{"compound": "CrRh3", "space_group": "P63/mmc", "system": "Ni substituting for Cr, 25% Ni", "method": "r2SCAN-L", "remark": "doubtful", "density of states within about 0.4 eV of the Fermi energy [states/eV per atom]": 1.197, "spin polarization near E_F [%]": 24.19, "total spin magnetic moment of the cell [μ_B]": 2.025, "maximum local spin moment [μ_B]": 1.913}
{"compound": "CoCl3", "space_group": "C2/m", "system": "sheet, 2 layers", "method": "DFT-HSE06", "calculated minimum direct band gap [eV]": 3.499}
{"compound": "Sb5ScSe3Te6", "space_group": "#1", "method": "mBEEF", "calculated maximum gap around the Fermi energy [eV]": 0.631, "calculated gap between the highest occupied and lowest unoccupied levels [eV]": 0.631}
{"compound": "BiNi2Sc5", "space_group": "#140", "system": "neutral V_Bi center, 32-atom supercell", "method": "DFT-r2SCAN", "avg. 1NN radial relaxation around the defect (+ outward, − inward) [angstrom]": -0.034, "maximum atomic displacement in the host lattice [angstrom]": 0.164}
{"compound": "Hf5S8Se2", "system": "nanosheet", "method": "TASK", "ionization energy [eV]": 6.60}
{"compound": "AgF5Mg2", "space_group": "#63", "system": "neutral V_F center (site 3 of 3), 48-atom supercell, referenced to the pure elements", "method": "r2SCAN+D4", "remark": "doubtful: it includes the strain energy of another functional's geometry", "E_form [eV]": 5.39}
{"compound": "SSe3Zn4", "space_group": "#156", "system": "(11-20) surface plane, 5.9 Å thin film", "method": "PBEsol+D3(BJ)", "ionization energy [eV]": 6.11}
{"compound": "AsO3Sc", "space_group": "#160", "system": "Ge_As center, substitution level 1/7", "method": "DFT-r2SCAN", "total spin magnetic moment of the cell [μ_B]": 1}
{"compound": "Ga4AlP3As2", "space_group": "R3m", "system": "Cd substituting for Ga (site 1 of 4), 1 in 16", "method": "vdW-DF-cx", "remark": "doubtful: the moment doesn't fit the electron count, so bands are partly filled on this k-mesh", "total spin magnetic moment of the cell [μ_B]": 0.555, "maximum local spin moment [μ_B]": 0.127}
{"compound": "CoNiPt2", "space_group": "#166", "system": "(11-20) surface plane, 4.0 Å thin film", "method": "HISS", "density of states within about 0.2 eV of the Fermi energy [states/eV per atom]": 0.238, "spin polarization near E_F [%]": 15.52, "maximum local spin moment [μ_B]": 2.524}
{"compound": "LaSeTeTl", "space_group": "#160", "method": "DFT-r2SCAN", "calculated minimum direct band gap [eV]": 2.338}
{"compound": "CaYTeSe", "space_group": "R3m", "system": "(11-20) surface, 4.2 Å film", "method": "DFT-PBEsol", "γ_surf [J m⁻²]": 0.76}
{"compound": "Mn2FeSn", "space_group": "F-43m", "system": "(110) surface, 6.3 Å film", "method": "DFT-PBEsol", "γ_surf [J m⁻²]": 2.10}
{"compound": "BaCaO3Pd", "space_group": "#15", "method": "DFT-r2SCAN", "m_e* [m_e]": 0.45}
{"compound": "ScRu2As2", "space_group": "Fmmm", "method": "SevenNet-0 (machine-learned potential)", "atomic volume [Å^3/atom]": 16.9}
{"compound": "CrB-type GeSr", "space_group": "#63", "method": "PET-OMAD-S (machine-learned potential)", "atomic volume [Å^3/atom]": 27.9, "experiment": "volume = 28.46 Å³/atom (diffraction)"}
{"compound": "NbAu2", "space_group": "P6/mmm", "system": "Cd substituting for Nb, 1 in 9", "method": "DFT-PBEsol", "remark": "doubtful", "substitution energy E_sub [eV]": 1.09}
{"compound": "cubic SZn", "system": "Au_Zn center, dopant: Au, 3.7%", "method": "DD-RSH-CAM", "total spin magnetic moment of the cell [μ_B]": 1, "maximum local spin moment [μ_B]": 0.272}
{"compound": "La2Ni", "space_group": "#12", "system": "(110) surface plane, 3.5 Å thin film", "method": "BLYP", "vacuum work function [eV]": 1.34}
{"compound": "Au5Cu3Sn8", "space_group": "P-3m1", "method": "DFT-r2SCAN", "lattice parameter a [angstrom]": 4.280, "c-axis length [angstrom]": 21.43}
{"compound": "Mo2NbS10Ti2", "space_group": "#8", "system": "nanosheet, 2L", "method": "HSE06+D3(BJ)", "calculated electronic band gap [eV]": 0.00}
{"compound": "beta-B3Si", "system": "Tl_Si center (site 1 of 2), substitution level 1/16", "method": "SOGGA", "substitution energy E_sub [eV]": 2.80}
{"compound": "B2FeMo2", "space_group": "#127", "system": "Ru_Fe center, substitution level 1/6", "method": "DFT-PBEsol", "lattice parameter a [angstrom]": 5.732, "c-axis length [angstrom]": 3.144, "⟨d_NN⟩ (dopant site, 4-fold coordination) [angstrom]": 2.307, "relative variation of the volume per atom [%]": 1.255}
{"compound": "CuMgPdZr", "space_group": "#216", "system": "neutral Mg_Pd center, 32-atom supercell", "method": "MS1", "density of states within about 0.4 eV of the Fermi energy [states/eV per atom]": 0.602}
{"compound": "PtRu4Sc5", "space_group": "#123", "system": "(101) surface plane, 12.5 Å thin film", "method": "DFT-HSE06", "density of states within about 0.2 eV of the Fermi energy [states/eV per atom]": 0.444}
{"compound": "Ge3O8Sn", "space_group": "#12", "system": "vanadium at the germanium position (site 2 of 2), substitution level 1/9", "method": "PBE0-1/3", "calculated maximum gap around the Fermi energy [eV]": 5.115, "calculated gap between the highest occupied and lowest unoccupied levels [eV]": 5.115, "total spin magnetic moment of the cell [μ_B]": 1, "maximum local spin moment [μ_B]": 0.872}
{"compound": "MoTe2", "space_group": "#11", "system": "nanosheet, 2L", "method": "DFT (LDA)", "remark": "doubtful: the average over energy may be far from the value at the Fermi level itself, and can even change the other way", "density of states within about 0.2 eV of the Fermi energy [states/eV per atom]": 0.270}
{"compound": "EuPdGe3", "space_group": "I4mm", "system": "(100) surface, 8.9 Å film", "method": "DFT-HSE06", "magnetic moment [μB/atom]": 1.39}
{"compound": "Mo5NbW2", "space_group": "#139", "system": "neutral V_Mo center (next to 2 Mo, 2 Nb and 4 W), 32-atom supercell", "method": "DFT-r2SCAN", "density of states within about 0.4 eV of the Fermi energy [states/eV per atom]": 0.531}
{"compound": "YPd3Se4", "space_group": "Pm-3n", "system": "neutral Pd-on-Se antisite, 32-atom cell", "method": "DFT-HSE06", "calculated gap between the highest occupied and lowest unoccupied levels [eV]": 0.000}
{"compound": "I2O4Pb3Te", "space_group": "#5", "system": "neutral V_O center, 30-atom supercell, referenced to the pure elements", "method": "SevenNet-0 (machine-learned potential)", "E_form [eV]": 2.93}
{"compound": "purple plague (AuAl2)", "space_group": "Fm-3m", "method": "DFT-HSE06", "remark": "doubtful", "density of states within about 0.4 eV of the Fermi energy [states/eV per atom]": 0.302}